Compound & Space group & System & Functional & Remark & Result & expt. \\
\hline
Zr8Zn2GaPd & P422, no. 89 & - & PET-OMat-S (machine-learned potential) & - & Voigt–Reuss–Hill shear modulus 24.49 GPa; VRH Young's modulus 67.79 GPa; elastic stiffness coefficient c11 135.4 GPa; elastic stiffness coefficient c12 74.11 GPa; elastic stiffness coefficient c13 79.12 GPa; elastic stiffness coefficient c33 141.0 GPa & - \\
Co2NiPt3 & P3m1, no. 156 & - & TPSS & - & net magnetic moment μ 0.92 μ_B/atom & - \\
Hf4BP3 & Pm-3m & - & DFT (PBEsol) & - & bulk elastic modulus 164 GPa & - \\
PtPdGeSi & P4mm, no. 99 & - & DFT (LDA) & without LO-TO splitting & highest-frequency Γ mode without LO–TO splitting 339 1/cm & - \\
ZnHgSSe & P3m1 & - & vdW-DF-C09 & - & me* 0.06 m_0 & - \\
NaFeP & P4/nmm & - & DFT (PBEsol) & - & elastic stiffness coefficient c33 51.60 GPa; elastic stiffness coefficient c44 33.30 GPa; Poisson's ratio from the Hill-averaged bulk and shear moduli 0.200; longitudinal sound velocity vl (polycrystalline) 5.428 km s⁻¹; transverse sound velocity vt of the polycrystalline aggregate 3.326 km s⁻¹; Debye characteristic temperature from elastic data 435.6 K & - \\
NbW & I4_1/amd, no. 141 & - & MS2 & - & mean atomic volume 16.5 Å³/atom & - \\
C8H9IN2O3 & P-1, no. 2 & - & HSE03+SOC & doubtful & mh* (harmonic average over directions) 4.101 m_0 & - \\
PdPt2AgO6 & Cmmm, no. 65 & (001) biaxial strain, ε = +1.6% & WC & - & electronic DOS in a window of about ±0.2 eV centered on the Fermi energy 0.389 states/eV per atom & - \\
VMo2PtS8 & P2/m & - & r²SCAN+rVV10 & - & formation energy from the elements -0.73 eV atom⁻¹ & - \\
W3MoO12 & I4mm, no. 107 & - & evGW0@PBEsol & - & calculated band gap 1.38 eV & - \\
SrPbW2S8 & I-4, no. 82 & - & DFT (r2SCAN) & - & mh* (harmonic average over directions) 1.315 m_0 & - \\
Mn2SiGe & P2_1, no. 4 & (001) biaxial strain, ε = -0.8% & DFT (r2SCAN) & - & net magnetic moment μ 1.06 μ_B/atom & unstrained MnSi0.5Ge0.5 (alloy, B20 cubic chiral, P213): saturation moment per atom 0.5 μB (high-field magnetization) \\
PdAgCuO4 & Imma, no. 74 & (001) biaxial strain, ε = +1% & DFT (r2SCAN) & - & lattice parameter a 5.664 Å; lattice constant b 6.239 Å; unit-cell edge length c 9.438 Å; mass density 6.807 g/cm³; mean nearest-neighbour distance 1.997 Å; distance from copper to the closest atom in its first coordination shell 1.916 Å & - \\
Co5Pd3 & R3m, no. 160 & under 2.5 GPa & DFT (r2SCAN) & - & lattice parameter a 2.616 Å; unit-cell edge length c 50.34 Å; mass density 10.25 g/cm³; mean nearest-neighbour distance 2.525 Å; distance from cobalt to the closest atom in its first coordination shell 2.438 Å; maximum first-shell bond length around cobalt 2.642 Å & - \\
MgCrH6 & R-3, no. 148 & - & hybrid DFT (HSE06) & doubtful: it includes the strain energy of another functional's geometry & formation energy from the elements 0.28 eV atom⁻¹ & - \\
C6H14P4O4Te2 & P-1, no. 2 & (001) biaxial strain, ε = +1.2% & rVV10 & - & mh* (harmonic average over directions) 2.234 m_0; E_strain 0.252 meV atom⁻¹; mean in-plane stress (negative in compression) 0.246 GPa & - \\
Pd2B & P6_3/mmc, no. 194 & - & hybrid DFT (HSE06) & - & formation energy from the elements -0.21 eV atom⁻¹ & - \\
gamma-trititanium pentoxide & - & - & WC & doubtful: it includes the strain energy of another functional's geometry & formation energy from the elements -3.12 eV atom⁻¹ & Ti3O5 (C2/m): formation enthalpy -2459.4 kJ/mol (298 K) \\
Ca2LiZn3Al4 & P-4m2, no. 115 & - & hybrid DFT (HSE06) & - & calculated band gap 0.00 eV & - \\
BaCa3Rh6Cu2 & R3m & -1.2% uniaxial strain along [0001] & SOGGA11 & - & electronic DOS in a window of about ±0.4 eV centered on the Fermi energy 0.949 states/eV per atom & - \\
Bi2Sb2STe5 & P2/m, no. 10 & - & B1WC & - & calculated lowest direct bandgap 0.627 eV & - \\
C6H4BrNO & P2_1, no. 4 & under 4 GPa & B3LYP & - & calculated band gap 2.81 eV & - \\
Cu4MnTe3Se & Cm & - & hybrid DFT (HSE06) & - & net magnetic moment μ 0.39 μ_B/atom & - \\
Mg4TiSnO8 & P-1, no. 2 & (001) biaxial strain, ε = -1% & DFT (r2SCAN) & - & me* 1.21 m_0 & - \\
CuAgS3 & C2, no. 5 & - & DFT (r2SCAN) & - & electronic DOS in a window of about ±0.2 eV centered on the Fermi energy 0.637 states/eV per atom & - \\
NiAg & Pmma, no. 51 & collinear AFM, moments changing sign from one (100) plane to the next & hybrid DFT (HSE06) & - & calculated band gap 0.00 eV & - \\
UOsGa5 & P4/mmm, no. 123 & - & DFT (LDA) & - & electronic DOS in a window of about ±0.4 eV centered on the Fermi energy 0.853 states/eV per atom; max. atomic spin moment ms 1.358 μB & - \\
Re4Fe2PtNi3 & P4mm & - & PET-OMat-S (machine-learned potential) & - & mean atomic volume 13.1 Å³/atom & - \\
tetragonal CsO2 & I4/mmm & - & LAK & doubtful: the average over energy may be far from the value at the Fermi level itself, and can even change the other way & electronic DOS in a window of about ±0.2 eV centered on the Fermi energy 2.275 states/eV per atom & - \\
RhPdIn2 & P4/mmm, no. 123 & initial symmetry P4/mmm, configuration 1 & DFT (r2SCAN) & - & electronic DOS in a window of about ±0.4 eV centered on the Fermi energy 0.418 states/eV per atom & - \\
LiAgScAlS4 & I-4 & - & MGGAC & - & mh* (harmonic average over directions) 1.994 m_0 & - \\